Compound & Symmetry & Case & experiment & Functional & Remark & Result \\
\hline
HfZrO₄ & P4̄m2 & - & - & DFT (r2SCAN) & - & V/N 11.2 A^3/atom \\
Ba₃ZrTi₂O₉ & P4/mmm & (001) biaxial strain, ε = -1% & - & DFT (PBEsol) & - & E(ε) − E(0) 3.279 meV per atom; avg. in-plane stress (+ = tension) -3.742 GPa \\
RbKH₄N₂ & Pm & - & - & AM05 & doubtful: it includes the strain energy of another functional's geometry & formation energy -0.31 eV atom⁻¹ \\
zinc blende GaAs & F4̄3m & - & - & DFT (PBE) & doubtful: it includes the strain energy of another functional's geometry & ΔE relative to the WZ phase -12.92 meV per atom \\
rock-salt TiN & Fm-3m & - & volume = 9.49 Å³/atom (diffraction) & PET-MAD-S 1.6 (machine-learned potential) & - & V/N 9.5 A^3/atom \\
InAl₂P₃ & Imm2 & - & - & DFT (PBEsol) & - & formation energy -0.45 eV atom⁻¹ \\
NiAs-type NbS & - & (0001) biaxial strain, ε = +1% & - & DFT (r2SCAN) & - & lowest optical phonon frequency at Γ (imaginary shown as negative) 146.9 1/cm \\
AgInSe₂ & P3m1 & - & - & DFT (PBEsol) & doubtful & average band velocity magnitude at EF 2.252 10⁵ m/s \\
Sr₂SnTiO₆ & Pmm2 & - & - & HSEsol & - & theoretical VBM–CBM gap 3.67 eV \\
Sc₃CoC₄ & Immm & (001) biaxial strain, ε = +2% & - & DFT-LDA & doubtful: the k-mesh, or the interpolation on it, may be too coarse & density of states within about 0.2 eV of the Fermi energy 0.426 states/eV per atom \\
HfSiC₂ & P6₃mc & - & - & vdW-DF-cx & - & reciprocal of the direction-averaged inverse hole effective mass 1.349 m_e \\
NaLiNb₂O₆ & R3 & under an applied pressure of 3 GPa & - & DFT (PBE) & - & lattice parameter along the a axis 5.338 Å; lattice parameter c 13.88 Å; ρ_calc 4.536 g/cm3; mean NN distance 1.956 Å; minimum first-shell distance around Na 2.281 Å; d_max from Na to its first coordination shell 2.504 Å \\
SiSn & Fm3̄m & - & - & GFN1-xTB (tight binding) & - & V/N 19.6 A^3/atom \\
Ag₂Cd & I4/mmm & - & - & DFT (PBEsol) & - & density of states within about 0.2 eV of the Fermi energy 0.284 states/eV per atom \\
AgIn & Pm & (001) in-plane biaxial strain of +1.6%, no out-of-plane cell relaxation & - & DFT (PBEsol) & doubtful: this method may have relaxed the cell to another structure than the given one & density of states within about 0.2 eV of the Fermi energy 0.313 states/eV per atom \\
LaBa₂NbO₆ & P4/mmm & - & LaBa2NbO6 (C2/m): volume = 16.10 Å³/atom (diffraction) & SevenNet-l3i5 (machine-learned potential) & - & V/N 17.0 A^3/atom \\
zinc blende MnTe & - & under an applied pressure of 3 GPa & MnTe (P63/mmc): ordered moment = 4.62 μB (for Mn, at 2 K, by neutron diffraction, on a single crystal) & DFT (r2SCAN) & - & maximum local spin moment 4.454 μB \\
Ge3C & P3m1 & - & - & GFN1-xTB (tight binding) & - & bulk modulus K 94 GPa \\
LiCa₃VO₆ & R3̄c & - & - & PBE+U & - & theoretical k-mesh bandgap (can be wider than the actual bandgap, values under 0.1 eV given as 0) 2.00 eV \\
Ge₂CO₆ & C2 & cell parameters taken from Si₂CO₆ & - & DFT (PBE) & doubtful & ⟨dNN⟩ (Ge site, 4-fold coordination) 1.774 Å \\
LiAuTe & Cmcm & - & - & PET-OMat-S (machine-learned potential) & doubtful & lowest optical phonon frequency at Γ (imaginary shown as negative) -97.81 1/cm \\
Ti₂GaAl & Pmm2 & -1.5% axial strain in the [100] direction & - & DFT-LDA & - & V/N 14.9 A^3/atom \\
YScO3 & P63/mmc & - & YScO3 (amorphous): band gap = 6.0 eV (film) & DFT (PBE) & - & theoretical VBM–CBM gap 3.27 eV \\
1T-SnSe₂ & P3̄m1 & - & - & DFT-LDA & - & bulk modulus K 44 GPa \\